How well do first-principles methods describe C4H8Br2CuN2O4 (C2/c)?

Volume. Calculations give 11.04 Å³/atom with r2SCAN+rVV10. Measurements give 11.31 Å³/atom (150 K, diffraction).